Calculated properties

| Compound | Space group | Case | experiment | Method | Remark | Result |
|---|---|---|---|---|---|---|
| hollandite-type KMn$_{4}$O$_{8}$ | - | - | - | PBEsol, with faces that a learned potential relaxed and DFT didn't | - | 5 nm particle formation energy from slabs optimized with a machine learning potential rather than DFT -1.768 eV per atom |
| V$_{3}$O (010) surface | C2/m, no. 12 | - | - | PBEsol | - | work function Φ 4.3 eV |
| CaNiSn$_{2}$ | Cmcm, no. 63 | - | - | r2SCAN | - | ρ 6.09 g/cm³; atomization energy per atom 3.79 eV per atom; D(E$_{F}$) 0.409 per eV per atom |
| Cs$_{2}$Cd$_{2}$O$_{3}$ | P2$_{1}$/m, no. 11 | - | - | r2SCAN | - | compression modulus 41 GPa |
| Ga$_{3}$Te$_{2}$S | Cm, no. 8 | - | - | optB86b-vdW | - | ρ 4.95 g/cm³; energy relative to the most stable decomposition products 18 meV/atom |
| BiBS$_{3}$ | R-3, no. 148 | - | - | HSE06+D3 | - | calculated direct band gap 1.67 eV; calculated band gap in the presence of spin-orbit coupling 1.13 eV; ρ 4.87 g/cm³; energy relative to the most stable decomposition products 130 meV/atom |
| Ta8SnBi | P4mm | - | - | r2SCAN+rVV10 | - | ΔE$_{f}$ 0.0 eV per atom |
| SiSe | Cmcm | - | - | HSE06+D3 | - | calculated bandgap 0.4 eV |
| lanthanum orthotantalate (LaTaO$_{4}$) | I4$_{1}$/a, no. 88 | start: HSE06 | - | GW (G0W0@HSE06) | - | calculated bandgap 7.5 eV |
| LaY$_{5}$HgN$_{6}$ | P4/nmm, no. 129 | - | - | r2SCAN | - | ΔE$_{f}$ -1.7 eV per atom |
| TaCuGa$_{2}$ (111) surface | P4/mmm, no. 123 | - | - | r2SCAN | - | surface energy 1.6 J/m² |
| ordered In$_{0.6}$Al$_{0.4}$P | Imm2, no. 44 | - | - | HSE06 | - | magnetic moment per atom 0.0 Bohr magnetons per atom |
| GaIr2O6 | P321 | - | - | r2SCAN | - | modulus of elasticity in shear 114 GPa; E 297 GPa |
| RbBa3Ir6O19 | R3 | - | - | r2SCAN | - | modulus of elasticity in shear 48 GPa; E 128 GPa |
| Th3W4N12 | Amm2 | - | - | r2SCAN | - | volume 13 Å³ per atom |
| WCoB$_{3}$ | Cmcm, no. 63 | - | - | r2SCAN | - | modulus of elasticity in shear 183 GPa; E 465 GPa |
| C54 TiSi2 | Fddd | - | volume 14.14 Å³/atom (diffraction) | r2SCAN | - | volume 14 Å³ per atom |
| Be$_{3}$Ga$_{2}$Si$_{6}$O$_{18}$ | P6/mcc, no. 192 | - | - | r2SCAN | - | volume 12 Å³ per atom |
| Na$_{2}$MgB$_{4}$C$_{4}$ | P2/c, no. 13 | - | - | r2SCAN+rVV10 | - | ρ 2.60 g/cm³; energy relative to the most stable decomposition products 23 meV/atom; atomization energy per atom 5.62 eV per atom |
| Pb2As2O7 | C2 | - | - | G0W0@r2SCAN (with r2SCAN's spin-orbit coupling added) | - | calculated G0W0+SOC direct band gap 4.28 eV; calculated E$_{g}$,dir − E$_{g}$ (G0W0+SOC) 0.06 eV |
| ordered Mg$_{0.8}$Zn$_{0.2}$O | R-3m, no. 166 | - | - | HSE06 | - | calculated direct band gap 5.31 eV; ρ 4.30 g/cm³; energy relative to the most stable decomposition products 26 meV/atom |
| KBa$_{3}$MgTa$_{3}$N$_{8}$ | P2$_{1}$/c, no. 14 | - | - | derived from HSE06, and from the study of doping limits (r2SCAN, against HSE06's band edges) | - | energy difference between the n-type and p-type doping limits 0.66 eV |
| Ac2MgSiN4 | P21/m | - | - | r2SCAN | - | modulus of elasticity in shear 63 GPa; E 160 GPa |
| TlFeO3 | Pnma | - | volume 11.28 Å³/atom (diffraction) | r2SCAN+U | - | volume 11 Å³ per atom |
| La$_{4}$Ti$_{3}$O$_{12}$ (11-23) surface | R-3, no. 148 | - | - | r2SCAN | - | surface energy 1.2 J/m² |
| La3InN2 | P63/mmc | (20-21) surface | - | r2SCAN | perhaps lowered by a distortion | surface energy 0.8 J/m² |
| Li$_{2}$Cu$_{2}$SiTe$_{3}$Se | Pnma, no. 62 | - | - | HSE06 | - | calculated direct band gap 1.90 eV |
| Zn8SeS7 | Pm | - | - | r2SCAN+rVV10 | - | modulus of elasticity in shear 34 GPa; E 89 GPa |
| SrAs$_{2}$O$_{6}$ | P6$_{3}$/mcm, no. 193 | ion: Mn2+, site: Sr | - | r2SCAN+U, scaled to measurement | - | r2SCAN+U-derived photon energy of Mn(II) emission 2.34 eV |
| aluminum oxide hydroxide (AlO(OH)) | Pnma, no. 62 | - | - | a learned potential, on slabs that it relaxed and DFT didn't | - | area-weighted surface energy of the Wulff shape (MLIP-relaxed slabs, no DFT relaxation) 0.90 J/m²; Wulff area fraction of the main facet family from slabs relaxed with a machine-learning potential but not with DFT 71 %; flatness of the Wulff polyhedron based on surface slabs relaxed only with a machine-learned force field 1.01; Wulff shape elongation (MLIP-relaxed slabs, no DFT relaxation) 2.26; Wulff particle sphericity Ψ (surface slabs relaxed by a machine-learning force field, not DFT) 0.82 |
| Zr$_{14}$O$_{3}$N$_{13}$ | Pm, no. 6 | - | - | PBEsol | - | modulus of elasticity in shear 130 GPa; E 326 GPa |
| Ta5W4S2 | I4/mmm | - | - | a learned potential, on a structure that the potential relaxed and DFT didn't | - | MLIP-relaxed volume (no DFT relaxation) 16.35 Å³ per atom; ΔE$_{f}$ with both energy and relaxation from an ML potential instead of DFT -0.396 eV per atom; ML-potential decomposition energy (negative if stable, structure relaxed by the potential and not by DFT) 67 meV/atom |